Calculated properties

Q: What does HSE06 give for RuRh2In3 (space group P4/mmm, #123)?
A: The calculated energy gap is 0.00 eV.

Task: estimate the HSE06 result for CaAg2SiS4 (space group I222, #23).
Answer: calculated energy gap 1.47 eV

Task: estimate the r2SCAN result for Ge6SiC (space group R3m, #160) ([0001] axis strained by +1%, remaining dimensions unchanged).
Answer: calculated energy gap 0.00 eV

In the lab, unstrained PdCu (Pm-3m) shows a band gap of 0 eV (metallic, no gap).
Q: What does HISS give for CsCl-type PdCu ((111) plane strained biaxially by -1.5%)?
A: The calculated energy gap is 0.00 eV.

Task: estimate the HSE06 result for AgBC4N4 (space group P-43m, #215) (uniaxial strain ε = -3% along [001]).
Answer: calculated energy gap 5.90 eV

Task: estimate the vdW-DF2 result for Sc3VO4Br4 (space group Fmm2).
Answer: calculated energy gap 0.62 eV

Task: estimate the DD-RSH-CAM result for TiGeO4 (space group P2_12_12, #18) (lattice parameters set to SnGeO4 values).
Answer: calculated energy gap 4.53 eV

Q: What does B3LYP give for InAlSe3 (space group R3c, #161)?
A: The calculated energy gap is 1.25 eV.